1. TaNb5Sb6 (Cm): PET-MAD-S 1.6 (machine-learned potential) lowest optical phonon at the zone centre (negative if imaginary) 59.58 cm⁻¹
2. Ba2TiSnO6 (Amm2), +2% uniaxial strain along [001], other dimensions held: DFT (PBE) calculated smallest direct gap 2.329 eV
3. ordered Na₀.₇₅Li₀.₂₅S (P-3m1), -1.2% biaxial strain in the (0001) plane: DFT-LDA lattice constant a 4.242 Å, lattice constant c 9.647 Å, density 2.255 g/cm³, mean distance to the nearest neighbour 2.452 Å, shortest distance from Na to its first shell of neighbours 2.676 Å, longest distance from Na to its first shell of neighbours 2.835 Å
4. CsCl-type RhAl: DFT (PBE) density 7.978 g/cm³, mean distance to the nearest neighbour 2.599 Å, lattice constant a 3.001 Å, shortest distance from Rh to another atom 2.599 Å [observed: density = 8.1 g/cm³ (X-ray), a = 2.981 Å (B2)]
5. LaGaO₃ (P6₃/mmc), at 3 GPa: DFT (PBEsol) lattice constant a 3.754 Å, lattice constant c 11.22 Å, density 6.225 g/cm³, mean distance to the nearest neighbour 2.004 Å, mean distance from the La site to its 6 nearest neighbours 2.379 Å [observed: LaGaO3 (perovskite, Pnma) at ambient pressure: density = 7.208 g/cm³ (from unit-cell volume)]
6. NaAsSe₂ (R-3m): PET-OMat-S (machine-learned potential) formation energy -0.51 eV per atom
7. WSSe (R3m): r2SCAN+rVV10 (remark: doubtful: it includes the strain energy of another functional's geometry) formation energy -0.77 eV per atom
8. MoAg (R-3m): DFT-LDA density of states within about 0.2 eV of the Fermi level 0.753 states/eV per atom, mean Fermi velocity 5.922 10⁵ m/s
9. ordered Cd₀.₅Zn₀.₅S (P-4m2), -4.5% biaxial strain in the (001) plane: DFT (PBE) strain normal to the (001) plane 5.450 %
10. PtPdSi2 (Pmn21), -0.5% uniaxial strain along [100]: DFT (PBEsol) longest distance from Pt to its first shell of neighbours 2.890 Å, mean transverse strain 0.198 %
11. NbCoTe₂, 2D slab, -2% biaxial strain in its plane: DFT (PBEsol) work function 4.36 eV
12. Pt5Ni3Ge2Si6 (Pm): vdW-DF (remark: doubtful: it includes the strain energy of another functional's geometry) formation energy -0.36 eV per atom
13. ordered SnS₀.₅Se₀.₅ (Cm): DFT (PBEsol) volume 24.6 Å³ per atom
14. VN (P6₃/mmc): LAK calculated band gap 0.00 eV [observed: VN (NaCl type, Fm-3m): band gap = 0 eV (a metal, no gap)]
15. bcc Fe (Im-3m): DFT-LDA net magnetic moment 2.05 μB per atom [observed: saturation moment per atom = 2.2 μB (bcc)]
16. TiTaO₄ (P-42₁m): AM05 density of states within about 0.4 eV of the Fermi level 0.531 states/eV per atom, spin polarisation near the Fermi level 40.18 %, largest spin moment on one atom 0.598 μB